{"formula": "Mg₂ScPb", "sg": "P4/mmm, tetragonal", "xc": "HSE06", "volume [Å³ per atom]": 22.5}
{"formula": "ZrPtIn", "sg": "P6̄2m, hexagonal", "xc": "RPA@r2SCAN", "remark": "doubtful: it includes the strain energy of another functional's geometry", "formation energy [eV per atom]": -0.88}
{"formula": "strontium metasilicate (SrSiO₃)", "sg": "P2₁2₁2₁, orthorhombic", "xc": "HSE06", "theoretical smallest direct gap [eV]": 6.609}
{"formula": "Ca₂S₃O₃", "sg": "C2, monoclinic", "xc": "BLYP", "remark": "doubtful", "mean electronic relative permittivity": 5.968, "long-wavelength refractive index (mean over directions)": 2.443}
{"formula": "Li₃WO₃F₃", "sg": "R3, rhombohedral", "xc": "PET-OMat-S+D3(BJ) (machine-learned potential)", "shear modulus (Hill average) [GPa]": 32.59, "Young's modulus (Hill average) [GPa]": 83.92, "elastic constant C11 [GPa]": 122.6, "elastic constant C12 [GPa]": 36.92, "elastic constant C13 [GPa]": 38.56, "elastic constant C33 [GPa]": 119.4}
{"formula": "BaMnAs", "sg": "P4/nmm, tetragonal", "case": "keeping the BaMnP lattice", "xc": "LDA", "density of states within about 0.2 eV of the Fermi level [states/eV per atom]": 0.699, "spin polarisation near the Fermi level [%]": -14.94, "largest spin moment on one atom [μB]": 1.720}
{"formula": "CdTe", "sg": "P63/mmc", "measured": "CdTe (F-43m): volume 34.01 Å³/atom (diffraction)", "xc": "PBEsol", "volume [Å³ per atom]": 27.4}
{"formula": "AuCu₃O₂", "sg": "P2, monoclinic", "xc": "r2SCAN+rVV10", "electron effective mass [electron masses]": 1.29}
{"formula": "lutetium monosilicide (LuSi)", "sg": "Cmcm, orthorhombic", "xc": "r2SCAN", "density of states within about 0.2 eV of the Fermi level [states/eV per atom]": 0.416, "mean Fermi velocity [10⁵ m/s]": 5.411}
{"formula": "Fe3O4", "sg": "Fd-3m", "measured": "a = 8.4 Å (approximate value), density 5.18 g/cm³ (298 K)", "xc": "PBEsol", "remark": "doubtful: the run may have ended in a false, metastable or unconverged electronic or spin state", "lattice constant a [Å]": 8.046, "density [g/cm³]": 5.904, "mean distance to the nearest neighbour [Å]": 1.909}
{"formula": "V₅Ge", "sg": "Cmmm, orthorhombic", "xc": "PET-OMat-S (machine-learned potential)", "lowest optical phonon at the zone centre (negative if imaginary) [cm⁻¹]": 124.2}
{"formula": "MgSbO₂F", "sg": "P2₁/m, monoclinic", "case": "-1% uniaxial deformation along [001]", "xc": "rVV10", "lowest optical phonon at the zone centre (negative if imaginary) [cm⁻¹]": 84.75}
{"formula": "TiSi₄C₅", "sg": "I4̄, tetragonal", "xc": "PBEsol", "lowest optical phonon at the zone centre (negative if imaginary) [cm⁻¹]": 284.4, "mean electronic relative permittivity": 9.869, "mean lattice thermal conductivity at 300 K [W/(m K)]": 110.3, "lattice thermal conductivity across the c axis at 300 K [W/(m K)]": 108.7, "lattice thermal conductivity along the c axis at 300 K [W/(m K)]": 113.5, "mean lattice thermal conductivity at 300 K with a single isotope of each element [W/(m K)]": 119.3}
{"formula": "La₂ScInN₄", "sg": "P4/mmm, tetragonal", "xc": "r2SCAN", "density [g/cm³]": 6.507, "mean distance to the nearest neighbour [Å]": 2.481, "lattice constant a [Å]": 5.038, "lattice constant c [Å]": 4.963, "mean distance from the La site to its 6 nearest neighbours [Å]": 2.506}
{"formula": "Zn₃BiI₃", "sg": "Pm, monoclinic", "xc": "r2SCAN", "lowest optical phonon at the zone centre (negative if imaginary) [cm⁻¹]": 26.17}
{"formula": "K₃Ag₃BiP", "sg": "R3m, rhombohedral", "xc": "SevenNet-0 (machine-learned potential)", "transverse speed of sound in a polycrystal [km/s]": 1.157, "elastic Debye temperature [K]": 122.8}
{"formula": "Ga4Al3N7", "sg": "R3m", "xc": "LDA", "theoretical band gap [eV]": 2.30}
{"formula": "La₂Al₃Si", "sg": "Pmm2, orthorhombic", "xc": "r2SCAN", "phonon-limited resistivity at 300 K [μΩ cm]": 39.9}
{"formula": "Sr₄GeSn", "sg": "R3̄m, rhombohedral", "xc": "r2SCAN", "bulk modulus [GPa]": 28}
{"formula": "Hf₂S₃Se", "sg": "P3̄m1, trigonal", "xc": "rVV10", "formation energy [eV per atom]": -1.59}
{"formula": "Co₂PtNiAl₂", "sg": "P4mm, tetragonal", "xc": "HSEsol", "remark": "doubtful: the cell isn't fully relaxed", "density of states within about 0.2 eV of the Fermi level [states/eV per atom]": 0.166, "spin polarisation near the Fermi level [%]": 0.05, "largest spin moment on one atom [μB]": 1.778}
{"formula": "Ta₂Al", "sg": "P6₃/mmc, hexagonal", "xc": "PBEsol", "density of states within about 0.2 eV of the Fermi level [states/eV per atom]": 0.645}
{"formula": "PbGe₃Te₈", "sg": "P422, tetragonal", "xc": "HSE06", "density of states within about 0.4 eV of the Fermi level [states/eV per atom]": 0.148, "highest zone-centre vibration of the computed cell [cm⁻¹]": 178.1}
{"formula": "KCu₄S₃", "sg": "P4/mmm, tetragonal", "xc": "PBEsol", "elastic constant C33 [GPa]": 69.41, "elastic constant C44 [GPa]": 19.56, "Poisson's ratio (Hill average)": 0.324, "longitudinal speed of sound in a polycrystal [km/s]": 4.135, "transverse speed of sound in a polycrystal [km/s]": 2.108, "elastic Debye temperature [K]": 275.0}